When PdRb2F6 (space group P-3m1) is calculated with vdW-DF2 (remark: without LO-TO splitting), the highest-frequency Γ mode without LO–TO splitting is 524 1/cm.
We ran SevenNet-l3i5+D3(BJ) (machine-learned potential) on PdScP (space group F-43m) (remark: without LO-TO splitting) and found that its highest-frequency Γ mode without LO–TO splitting is 222 1/cm.
We ran DFT (r2SCAN) on BAl4N2As3 (space group I-4m2) (remark: without LO-TO splitting) and found that its highest-frequency Γ mode without LO–TO splitting is 637 1/cm.
We ran DFT (PBEsol) on Ba2SeH2 (space group I4/mmm) (+0.5% biaxial strain in the (100) plane) (remark: without LO-TO splitting) and found that its highest-frequency Γ mode without LO–TO splitting is 849 1/cm.
When Cd3Zn3SeTe5 (space group P3m1) is calculated with PET-MAD-S 1.6 (machine-learned potential) (remark: without LO-TO splitting), the highest-frequency Γ mode without LO–TO splitting is 202 1/cm.
We ran SevenNet-l3i5 (machine-learned potential) on InAu2Hf (space group P4/mmm) (remark: doubtful: it relaxed to a cell whose proportions differ from the given one's by over 8%; without LO-TO splitting) and found that its highest-frequency Γ mode without LO–TO splitting is 140 1/cm.
We ran PET-OMAD-S (machine-learned potential) on NbCu3S2Te2 (space group Cmm2) (remark: without LO-TO splitting) and found that its highest-frequency Γ mode without LO–TO splitting is 403 1/cm.
When PdSrH6 (space group R-3m) (uniaxially strained by -0.75% along [0001]) is calculated with DFT (PBEsol) (remark: without LO-TO splitting), the highest-frequency Γ mode without LO–TO splitting is 1973 1/cm.
When Ti4IrZn (space group P4/mmm) is calculated with PET-OMat-S (machine-learned potential) (remark: without LO-TO splitting), the highest-frequency Γ mode without LO–TO splitting is 322 1/cm.
We ran DFT (r2SCAN) on MgIn (space group P4/mmm) (remark: without LO-TO splitting) and found that its highest-frequency Γ mode without LO–TO splitting is 203 1/cm.
We ran DFT (PBEsol) on Ca2AgO6I (space group R3) (+3% uniaxial strain along [1-100]) (remark: without LO-TO splitting) and found that its highest-frequency Γ mode without LO–TO splitting is 656 1/cm.
When ZrSe2Br2 (space group C2/m) ((001) in-plane biaxial strain of -3.6%, no out-of-plane cell relaxation) is calculated with r2SCAN+D3(BJ) (remark: without LO-TO splitting), the highest-frequency Γ mode without LO–TO splitting is 328 1/cm.
We ran WC on RbNaOsO4 (space group I-4) (remark: without LO-TO splitting) and found that its highest-frequency Γ mode without LO–TO splitting is 886 1/cm.
When AuTa (space group Cmme) is calculated with DFT (PBEsol) (remark: without LO-TO splitting), the highest-frequency Γ mode without LO–TO splitting is 185 1/cm.
We ran DFT (r2SCAN) on GaAuTe2 (space group I-42d) (remark: without LO-TO splitting) and found that its highest-frequency Γ mode without LO–TO splitting is 199 1/cm.
We ran DFT (r2SCAN) on powellite (MoCaO4) (+2% equibiaxial strain in (110)) (remark: without LO-TO splitting) and found that its highest-frequency Γ mode without LO–TO splitting is 891 1/cm. Experiment gives unstrained MoCaO4 (I41/a) a highest zone-centre phonon of 877 cm⁻¹ (Raman spectroscopy).
When LiAu3Lu4 (space group P4/mmm) (constrained to the Y4Au3Li lattice) is calculated with DFT (r2SCAN) (remark: without LO-TO splitting), the highest-frequency Γ mode without LO–TO splitting is 287 1/cm.
We ran DFT (PBEsol) on Ti2Co2Cu (space group Immm) (remark: without LO-TO splitting) and found that its highest-frequency Γ mode without LO–TO splitting is 334 1/cm.
When Cu2CaSiSe4 (space group I-42m) (constrained to the CaCu2SiS4 lattice) is calculated with SevenNet-0 (machine-learned potential) (remark: without LO-TO splitting), the highest-frequency Γ mode without LO–TO splitting is 456 1/cm.
We ran DFT (r2SCAN) on ordered Sn0.25Ge0.25Si0.5O2 (space group C2/m) (remark: without LO-TO splitting) and found that its highest-frequency Γ mode without LO–TO splitting is 879 1/cm.
We ran r2SCAN+D3(BJ) on ZrNBr (space group R-3m) (remark: without LO-TO splitting) and found that its highest-frequency Γ mode without LO–TO splitting is 622 1/cm.
When BiAgLi2I6 (space group R3) is calculated with DFT (r2SCAN) (remark: without LO-TO splitting), the highest-frequency Γ mode without LO–TO splitting is 199 1/cm.
We ran hybrid DFT (HSE06) on γ-FeSi2 (remark: without LO-TO splitting) and found that its highest-frequency Γ mode without LO–TO splitting is 327 1/cm.
We ran DFT (r2SCAN) on In2GeO (space group I-42d) (remark: without LO-TO splitting) and found that its highest-frequency Γ mode without LO–TO splitting is 329 1/cm.